Calculated properties

Task: estimate the HSE result for Mg₂RhAl₃ intermetallic (R-3m, #166).
Answer: calculated band gap 0.0 eV

Task: estimate the HSE result for barium strontium calcium selenide (Ba₂SrCaSe₄) (Cmmm, #65).
Answer: calculated band gap 2.9 eV

Q: What does r²SCAN give for silver lead fluoride (AgPbF₆) (P-1, #2) (same cell size and shape as AgSnF₆)?
A: The calculated band gap is 0.0 eV.

Q: What does r²SCAN+D3(BJ) give for hafnium(IV) sulfide (R-3m, #166) (-0.5% [0001] uniaxial strain)?
A: The calculated band gap is 1.3 eV.
Measurements on unstrained HfS2 (C6) find a band gap of 1.96 eV (indirect).

Q: What does HSE give for calcium platinum hydride (Ca₂PtH₄) (I4/mmm, #139)?
A: The calculated band gap is 0.4 eV.

Task: estimate the LDA result for Ta2Li (P21/m) (at 5 GPa).
Answer: calculated band gap 0.0 eV

Task: estimate the HSE result for hafnium nickel silicide (HfNi₂Si₂) (I4/mmm, #139) (P = 5 GPa).
Answer: calculated band gap 0.0 eV

Q: What does HSE give for HfTaNbCu intermetallic (F-43m, #216) (same cell size and shape as HfTaNbIr)?
A: The calculated band gap is 0.0 eV.

Task: estimate the HSE result for TaCuZn₂ intermetallic (P4mm, #99).
Answer: calculated band gap 0.0 eV

Q: What does HSE give for hafnium nickel silicide (HfNiSi) (P4/nmm, #129)?
A: The calculated band gap is 0.0 eV.

Task: estimate the AM05 result for HfAu₄ intermetallic (I4/m, #87).
Answer: calculated band gap 0.0 eV

Q: What does r²SCAN give for Be4GeSn (R-3m)?
A: The calculated band gap is 0.0 eV.

Q: What does B3PW91 give for ordered Mg₀.₅Cd₀.₅Se (P-4m2, #115) (same cell size and shape as MgCdS₂)?
A: The calculated band gap is 3.1 eV.

Task: estimate the HSE result for thorium nitride chloride (R-3m, #166).
Answer: calculated band gap 3.0 eV
Experiment gives ThNCl (P4/nmm) a band gap of 3.79 eV (UV-vis diffuse reflectance).

Q: What does LDA give for cesium thallium vanadium selenide (Cs₂TlVSe₄) (I-42m, #121)?
A: The calculated band gap is 1.3 eV.

Task: estimate the HSE result for Cd₅SSe₃Te (R3m, #160).
Answer: calculated band gap 0.8 eV

Q: What does HSE give for rubidium yttrium telluride (RbYTe₂) (R-3m, #166) (same cell size and shape as RbScTe₂)?
A: The calculated band gap is 1.7 eV.

Q: What does HSE give for hafnium niobium carbide (HfNb₂C) (Cmmm, #65)?
A: The calculated band gap is 0.0 eV.

Task: estimate the TASK result for scandium aluminum chloride (ScAlCl₆) (C2, #5) (same cell size and shape as YAlCl₆).
Answer: calculated band gap 4.7 eV

Q: What does rMGGAC give for cesium lead iridium hydride (CsPbIrH₆) (P3m1, #156)?
A: The calculated band gap is 2.6 eV.

Q: What does optB86b-vdW give for Bi₄Se₂S (R-3m, #166)?
A: The calculated band gap is 0.0 eV.

Task: estimate the GGA-PBEsol result for NiCu₄ intermetallic (I4/m, #87) (-2.4% biaxial strain parallel to (001)).
Answer: calculated band gap 0.0 eV
In experiments on unstrained Cu0.8Ni0.2 (alloy), the band gap is 0 eV (metallic, no gap).

Q: What does TM give for ScCu₄Cd intermetallic (F-43m, #216) (same cell size and shape as ScCu₄In)?
A: The calculated band gap is 0.0 eV.

Task: estimate the revPBE0 result for CdB₂GeO₆ (R-3, #148).
Answer: calculated band gap 6.1 eV